Calculated properties

A15 Mo₃Ir, Rh replacing Ir, 1/8 substitution | r2SCAN | density of states N(E) averaged over approximately EF ± 0.4 eV: 1.061 states/eV per atom
MgS₂ in R3̄m, (112̄0) facet, 7.9 Å thick film | PBEsol | surface energy: 0.63 J m⁻²
Ba₂ZnAgPb₂ in C2/m | LDA (remark: doubtful: it includes the strain energy of another functional's geometry) | formation energy from the elements: -0.40 eV per atom
Na2YScSe4 in P2/m, neutral Y-on-Na antisite (site 1 of 2), 32-atom cell, from the pure elements | r²SCAN+D3(BJ) | energy of formation: -0.33 eV
SrTl₃ in Pm3̄m, (111) facet, 14.1 Å thick film | HSE06 (remark: doubtful: it includes the strain energy of another functional's geometry) | surface energy: 0.39 J m⁻²
Ga₂Te₅ in I4/m, S replacing Ga, 1/8 substitution | HSE06 | calculated widest band gap in the vicinity of the Fermi level: 0.664 eV | calculated HOMO-LUMO gap: 0.175 eV | total spin moment ms of the cell: 1 Bohr magnetons | maximum atom-resolved spin moment: 0.236 Bohr magnetons [observed: Ga2Te5 (I4/m): smallest direct gap 1.36 eV (film, optical absorption corrected for scattering)]
TiNb₂Ge in Cmcm | HSE06 | calculated VBM–CBM gap: 0.00 eV
CsAu₂F₇ in C2/c | PBEsol | average volume per atom: 19.2 Å³ per atom